Calculated properties

revPBE gives CaBe2CS (P3m1) (+3.6% biaxial strain in the (0001) plane) a lowest optical phonon frequency at Γ (imaginary shown as negative) of 158.8 cm-1.
PBEsol gives MnPt₂CoB₂ (Cm) a magnetization M of 0.66 μ_B/atom.
PBE predicts that W₂VCrN₄ (Pmm2) (uniaxially strained by +2% along [100]) has a density of states N(E) averaged over approximately EF ± 0.4 eV of 0.557 states/eV per atom, a strain energy Es of 5.554 meV/atom and a uniaxial tensile stress (negative in compression) of 9.337 GPa.
Experimentally, ErBi2O4Cl (P4/mmm) has a = 3.841, c = 8.877 Å (diffraction). PBEsol gives ErBi₂O₄Cl (P4/mmm) a ρ of 8.762 g cm⁻³, an average nearest-neighbor distance ⟨dNN⟩ of 2.376 Å, a cell length a of 3.829 Å, a c lattice constant of 8.851 Å and an average of the 8 shortest interatomic distances from the Er site of 2.352 Å.
MACE-MPA-0 (machine-learned potential) predicts that LaBiScAlO₆ (P4₂/m) has a highest phonon frequency at q = 0 for the cell used in the calculation of 678.9 cm-1 and a relative energy E_rel (reference: I-4 ordering) of 4.727 meV/atom.
PBE gives Ta₃SbS₁₀ (P4mm) a ρ of 3.016 g cm⁻³, an average nearest-neighbor distance ⟨dNN⟩ of 2.335 Å, a cell length a of 6.454 Å, a c lattice constant of 13.02 Å and an average of the 5 shortest interatomic distances from the Sb site of 2.709 Å.
SCAN predicts that an atomically thin sheet of tungsten ditelluride (WTe₂) has a mean in-plane stiffness (2D Young's modulus) of 94.70 N/m.
rVV10 gives Ge2SnMgO4 (P4mm) (at 6 GPa) a volume per atom of 14.0 Å^3/atom.
Measurements on LiCoF4 (P21/c) find an ordered moment of 3.62 μB (for Co, at 2 K, by neutron diffraction, on a powder). r²SCAN gives LiCoF₄ (P2₁/c) (remark: not the ground state) a maximum local spin moment of 3.054 μB.
PBEsol predicts that MgGe₂O₅ (Cmcm) (pressurized to 5 GPa) has a volume per atom of 10.4 Å^3/atom.
HSE06 predicts that ordered Sn₀.₅Ge₀.₅Te (Cm) has a calculated Eg (direct) of 0.231 eV.
PBEsol predicts that MoGeSi (I4mm) (+1.5% uniaxial strain along [001], other dimensions held) has a calculated Eg of 0.00 eV.
PBEsol predicts that La₄Pb₃ (I-43d) has a calculated Eg of 0.00 eV.
MACE-MPA-0 (machine-learned potential) predicts that KTiPCl (R3m) (remark: without LO-TO splitting) has a highest optical phonon frequency at Γ of 296 cm-1.
r²SCAN gives PbCdSe₂ (R-3m) a formation energy from the elements of -0.66 eV per atom.
As measured, unstrained AlN (P63mc) has an electronic permittivity of 4.6. r²SCAN gives aluminum nitride (AlN) ((0001) biaxial strain, ε∥ = +3.6%, ε⊥ = 0) a lowest optical phonon frequency at Γ (imaginary shown as negative) of 255.1 cm-1 and an ε∞ (isotropic average) of 4.331.